C2CuN2S2 (P21/c) | HSE12s | calculated band-gap energy: 2.48 eV; vs observed: C2CuN2S2 (triclinic chain structure, P-1): band gap 1.3 eV (powder, diffuse reflectance)
BaAs<sub>3</sub> (No. 12), under biaxial strain of +0.8% in the (001) plane | HSE (remark: doubtful) | calculated lowest direct bandgap: 0.228 eV
R-phase BiFeO<sub>3</sub>, under biaxial strain of -1% in the (0001) plane | PBEsol0 | calculated band-gap energy: 4.22 eV
NiNb<sub>2</sub>O<sub>6</sub> (No. 12) | GGA-PBEsol | Debye temperature from elastic constants: 425.6 K